B-Ta2O5 (space group C2/c) / DFT-PBEsol / cell volume per atom: 12 Å³ per atom; vs measured: Ta2O5 (Pmmm): volume = 12.73 Å³/atom (diffraction)
Zn2Cd2S3Se (space group Cm) / PET-OMAD-S (machine-learned potential) / cell volume per atom: 23 Å³ per atom
trigonal Zn2HgTe3 (space group P3m1) / PET-OMat-S+D3(BJ) (machine-learned potential) / cell volume per atom: 30 Å³ per atom
ZrSn3S8 (space group P2/m) / DFT (LDA) / cell volume per atom: 22 Å³ per atom
lonsdaleite (C) (space group P63/mmc) / DFT-PBE / cell volume per atom: 6 Å³ per atom; vs measured: volume = 5.66 Å³/atom (diffraction)
hexagonal Cu2ScN2I (space group P-6m2) / PET-MAD-S 1.6 (machine-learned potential) / cell volume per atom: 14 Å³ per atom
orthorhombic CrTiO4 (space group Pmn21) / PET-OMat-S (machine-learned potential) / cell volume per atom: 11 Å³ per atom
trigonal Cd2ZnMg3S3Se3 (space group P31m) / SevenNet-l3i5+D3(BJ) (machine-learned potential) / cell volume per atom: 24 Å³ per atom